Calculated properties

InGa3AlSb5 [R3m], -1% biaxial strain in the (0001) plane
functional: revTPSS
volume per atom: 29.7 Å^3/atom

SnS₂ [Fd-3m, No. 227]
functional: LDA (VWN)
theoretical band-gap energy: 0.88 eV
lab value: SnS2 (P-3m1): band gap 2.34 eV (indirect absorption edge at 5-300 K)